Computed values

We ran r2SCAN on PrAs2 (P21/c) and found that its V/N is 24.6 Å3/atom.
We ran r2SCAN on Ca2Ag3ZnAl4 (P-4m2) and found that its V/N is 20.4 Å3/atom.
When K3CrBrF6 (Pbam) is calculated with r2SCAN+U, the V/N is 18.8 Å3/atom.
We ran r2SCAN+rVV10 on Cd2AsBr (I-42d) and found that its V/N is 30.6 Å3/atom.
When CrPHS (R3m) is calculated with r2SCAN+rVV10, the V/N is 13.5 Å3/atom.
When Rb3KBr4 (Pm-3m) is calculated with r2SCAN+rVV10, the V/N is 39.0 Å3/atom.
When Yb3InC (Pm-3m) is calculated with r2SCAN, the V/N is 23.3 Å3/atom.
We ran r2SCAN on Zr2Co3Zn (R-3m) and found that its V/N is 14.7 Å3/atom.
When BiCuIrO6 (Pc) is calculated with r2SCAN, the V/N is 11.6 Å3/atom.
We ran r2SCAN on Ba3Pt3Zn2 (Cmcm) and found that its V/N is 27.2 Å3/atom.
We ran r2SCAN on La2MgPt4Si3 (P-4m2) and found that its V/N is 18.8 Å3/atom.
When Fe7Co (Im-3m) is calculated with r2SCAN, the V/N is 11.5 Å3/atom.
When Pd7S4 (P2_12_12) is calculated with r2SCAN, the V/N is 16.1 Å3/atom.
We ran r2SCAN on CoNi4Ru (C2/m) and found that its V/N is 11.2 Å3/atom.
When Er5Co4Si14 (P2_1/c) is calculated with r2SCAN, the V/N is 15.8 Å3/atom. When it is measured, the volume is 15.94 Å³/atom (diffraction).
When CsNaPuCl6 (P-31c) is calculated with r2SCAN+U, the V/N is 37.0 Å3/atom.
When C10H10N2S6Zn (C2/c) is calculated with r2SCAN+rVV10, the V/N is 13.5 Å3/atom.
We ran r2SCAN+rVV10 on (NH4)2InF5 (C2/c) and found that its V/N is 9.2 Å3/atom.
When silver(II) chloride (AgCl2) (C2/m) is calculated with r2SCAN+rVV10, the V/N is 23.9 Å3/atom.
When Cs2Na2NpTe4 (C2/m) is calculated with r2SCAN+rVV10, the V/N is 38.2 Å3/atom.
We ran r2SCAN+rVV10 on Cs5SrBr6 (C2/m) and found that its V/N is 45.0 Å3/atom.
When Zr3AuZn3 (Imm2) is calculated with r2SCAN, the V/N is 18.5 Å3/atom.
We ran r2SCAN on RuRh4Pd (P4/mmm) and found that its V/N is 13.9 Å3/atom.
When MnCo5 (C2/m) is calculated with r2SCAN, the V/N is 11.4 Å3/atom.